Calculations on Ga2P4Zn in P2_1 (temperature: 300, bands: hse06, carriers: holes, doping: 19) with strained cells' stresses (r2SCAN) yield a longitudinal modulus used as AMSET input of 144 GPa. Calculations on Br5CsPb2 in Cmmm with HSE06+D3 yield a calculated VBM–CBM gap of 2.54 eV. Experiment gives Br5CsPb2 (tetragonal, I4/mcm) an optical gap of 3.26 eV (powder, UV-visible absorption spectroscopy). Calculations on CdS in R3m with HSE06+D3 yield an E_form of -0.71 eV/atom. In experiments on CdS (greenockite, P63mc), the formation enthalpy is -161.9 kJ/mol, or -0.839 eV/atom (298.15 K). With HSE06, we obtain for BCsH6Rb2 in P3m1 a calculated lowest direct bandgap of 4.02 eV. Calculations on NOP in P1 with r2SCAN yield a magnetic moment of 0.00 μB per atom. Calculations on Bi2F4O2Sr in I4/mmm with PBEsol yield a magnetic moment of 0.00 μB per atom. With r2SCAN, we obtain for CaGaSn in P-6m2 a crystal density of 4.86 g/cm^3, an E_compound − E_competing phases of 37 meV atom⁻¹, a cohesive energy of the solid of 3.29 eV/atom and an electronic DOS g(EF) of 0.22 per eV per atom. With HSE06, we obtain for MgS3Th in Cmcm a calculated VBM–CBM gap of 1.89 eV. Calculations on Ag2F6GaLi in Fm-3m with r2SCAN yield an E_form of -2.30 eV/atom. Calculations on BaGeIn in P3m1 with anisotropic Eliashberg theory in PBEsol yield a Tc obtained by solving the anisotropic Eliashberg equations of 2.2 K. Calculations on ordered Mg0.5Zn0.5Ag in Fm-3m with phonons alone in r2SCAN, at 300 K yield an electron MFP at 300 K from r²SCAN of 19.2 nm. With r2SCAN, we obtain for Li2PtAg2 in R-3m an E_form of -0.30 eV/atom.